Simulation summary

Compound & Space group & System & Method & Remark & Result & experiment \\
\hline
orthorhombic GeSiO4 & No. 20 & -1% uniaxial deformation along [001] & DFT-PBE & - & mean atomic volume 15 Å^3/atom & - \\
trigonal AlGa2P2As & No. 156 & - & DFT-PBEsol & - & lowest optical phonon frequency at Γ (imaginary shown as negative) 66.50 cm^-1 & - \\
In4Ga3AlN8 & P-4 & +1% biaxial strain in the (001) plane & GFN1-xTB (tight binding) & - & mean atomic volume 15 Å^3/atom & - \\
rhombohedral As8Te9 & No. 166 & - & PBE+D3(BJ) & - & formation enthalpy 0.0 eV per atom & - \\
MnPdF4 & I4/mcm & - & PBE+U & - & mean atomic volume 13 Å^3/atom & - \\
hexagonal zinc sulfide & - & - & DFT (LDA) & - & calculated minimum direct band gap 2.041 eV & band gap = 3.91 eV (2H, 2 K, gap at Gamma) \\
cubic intermetallic MoAl2 & No. 225 & - & DFT (LDA) & doubtful & mean atomic volume 18 Å^3/atom & - \\
tetragonal lead hafnium titanium oxide (Pb2HfTiO6) & No. 99 & - & PBEsol+U & - & second-order elastic constant C13 87.02 GPa; second-order elastic constant C33 136.5 GPa; second-order elastic constant C44 25.69 GPa; Hill-averaged Poisson ratio 0.334; longitudinal acoustic velocity (polycrystalline average) 4.528 km s⁻¹; polycrystalline transverse sound velocity 2.260 km s⁻¹ & - \\
hexagonal close-packed palladium & - & - & GFN1-xTB (tight binding) & - & mean atomic volume 16 Å^3/atom & Pd (Fm-3m): volume = 14.75 Å³/atom (diffraction) \\
orthorhombic Pb2ZrTiO6 (PZT 50/50) & No. 25 & - & DFT-PBE & - & a-axis lattice constant 4.025 Å; b 7.971 Å; unit-cell parameter c 4.486 Å; crystallographic density D_x 7.493 g/cm³; average nearest-neighbour interatomic distance 2.040 Å; minimum first-shell distance around Pb 2.482 Å & - \\
Co2Ag & I4/mmm & - & DFT-PBEsol & - & mean atomic volume 13 Å^3/atom & - \\
orthorhombic rubidium potassium vanadium antimonide (RbKVSb) & No. 57 & - & DFT-PBE & - & maximum local spin moment 2.660 μ_B & - \\
tetragonal zirconium mercury nitride (Zr2HgN2) & No. 99 & - & PET-OMAD-S (machine-learned potential) & - & lowest optical phonon frequency at Γ (imaginary shown as negative) -37.85 cm^-1 & - \\
rhombohedral HfC (hafnium carbide) & No. 160 & - & PET-MAD-S 1.6 (machine-learned potential) & - & mean atomic volume 16 Å^3/atom & - \\
wurtzite InAs & P63mc & - & PET-OMat-S (machine-learned potential) & without LO-TO splitting & ω_max(Γ) 199 cm^-1 & InAs (P63mc): highest zone-centre phonon = 217.2 cm⁻¹ (nanostructure, 78 K, Raman scattering) \\
trigonal indium gallium nitride (InGaN2) & No. 156 & - & PBEsol+D3 & - & mean atomic volume 13 Å^3/atom & - \\